Computed values

QSGW with the vertex gives Rb2Sn2O3 [R-3m] a vertex-corrected QSGW band gap of 3.00 eV and a vertex-corrected QSGW direct band gap of 3.00 eV.
QSGW with the vertex gives Sc2CS [R-3m] a vertex-corrected QSGW band gap of 0.39 eV and a vertex-corrected QSGW direct band gap of 1.17 eV.
QSGW with the vertex predicts that LaGeBO₅ stillwellite [#144] has a vertex-corrected QSGW band gap of 8.34 eV and a vertex-corrected QSGW direct band gap of 8.38 eV.
QSGW with the vertex predicts that Ag2HgSiSe4 [I-42m] has a vertex-corrected QSGW band gap of 1.20 eV and a vertex-corrected QSGW direct band gap of 1.28 eV.
QSGW with the vertex predicts that barium silver oxide (BaAg₂O₂) [#141] has a vertex-corrected QSGW band gap of 3.92 eV and a vertex-corrected QSGW direct band gap of 3.92 eV.
QSGW with the vertex predicts that MgAs₂O₆ [#162] has a vertex-corrected QSGW band gap of 6.78 eV and a vertex-corrected QSGW direct band gap of 6.91 eV.
QSGW with the vertex gives strontium gallium tin nitride (Sr₂GaSnN) [#11] a vertex-corrected QSGW band gap of 0.38 eV and a vertex-corrected QSGW direct band gap of 1.17 eV.
QSGW with the vertex gives Ga₃SiCN₃ [#6] a vertex-corrected QSGW band gap of 4.37 eV and a vertex-corrected QSGW direct band gap of 4.37 eV.
QSGW with the vertex gives Li2SrSe2 [P-3m1] a vertex-corrected QSGW band gap of 5.03 eV and a vertex-corrected QSGW direct band gap of 5.22 eV.
QSGW with the vertex gives ZnAlSbTe [#160] a vertex-corrected QSGW band gap of 2.40 eV and a vertex-corrected QSGW direct band gap of 2.40 eV.
QSGW with the vertex gives strontium silver oxide (SrAgO₂) [#12] a vertex-corrected QSGW band gap of 2.11 eV and a vertex-corrected QSGW direct band gap of 2.19 eV.
QSGW with the vertex gives ordered Cd₀.₅Zn₀.₅Se [#115] a vertex-corrected QSGW band gap of 2.33 eV and a vertex-corrected QSGW direct band gap of 2.33 eV. Measurements on Cd0.5Zn0.5Se (alloy, F-43m) find a band gap of 2.1 eV (experimental value quoted from Adachi's 2009 compilation).